rock-salt PbSe (#225) | PET-OMAD-S (machine-learned potential) | volume 28.4 Å³/atom; vs experiment: volume = 28.45 Å³/atom (120 K, diffraction)
ZrNi4Zn (F-43m), +0.8% uniaxial strain along [001] | SevenNet-0 (machine-learned potential) | volume 13.0 Å³/atom
wurtzite GaN (P63mc), +2% biaxial strain in the (0001) plane | DFT-LDA | volume 11.5 Å³/atom; vs experiment: unstrained GaN (P63mc): volume = 11.52 Å³/atom (diffraction)
α′-Ag3In (#221), -0.8% biaxial strain in the (111) plane | GGA-PBE | volume 18.9 Å³/atom; vs experiment: unstrained Ag3In (Pm-3m): volume = 17.79 Å³/atom (diffraction)
rutile TiO2 (#136), +1% biaxial strain in the (001) plane | GFN1-xTB (tight binding) | volume 9.4 Å³/atom; vs experiment: unstrained TiO2 (P42/mnm): volume = 10.41 Å³/atom (diffraction)
BaBiO2Cl (#63), +2% biaxial strain in the (001) plane | r2SCAN+D4 | volume 22.5 Å³/atom
Ta2O5 (#65), +0.75% biaxial strain in the (001) plane | GGA-PBE | volume 14.3 Å³/atom; vs experiment: unstrained Ta2O5 (Pmmm): volume = 12.73 Å³/atom (diffraction)
SrPbSn2O6 (Amm2) | vdW-DF | volume 15.0 Å³/atom